First-principles data

* C8H9NS (space group P21/c): r2SCAN r2SCAN gap without the coupling 3.20 eV
* Bi2Te2S (space group R3m): r2SCAN r2SCAN gap without the coupling 1.05 eV; vs experiment: Bi2Te2S (R-3m): band gap = 0.22 eV (polycrystal, from the Seebeck coefficient against temperature)
* AlScCO (space group #166): r2SCAN r2SCAN gap without the coupling 0.62 eV
* Rb5HCl4 (space group Immm): r2SCAN r2SCAN gap without the coupling 3.87 eV
* AgPF6 (space group #225): r2SCAN r2SCAN gap without the coupling 3.90 eV
* LiThBr5 (space group C2/c): r2SCAN r2SCAN gap without the coupling 4.14 eV
* Cs3PaSn2S6 (cesium protactinium tin sulfide) (space group #12): r2SCAN r2SCAN gap without the coupling 1.32 eV
* CsGaBiH (cesium gallium bismuth hydride) (space group #156): r2SCAN r2SCAN gap without the coupling 0.13 eV